Within RPBE, In2AsSb in P-4m2 (on the lattice of In2PSb) is found to have a calculated energy band gap of 0.0 eV. In experiments on InAs0.50Sb0.50 (alloy, zinc blende, F-43m), the band gap is 0.11 eV (film, 5 K, magneto-infrared transmission).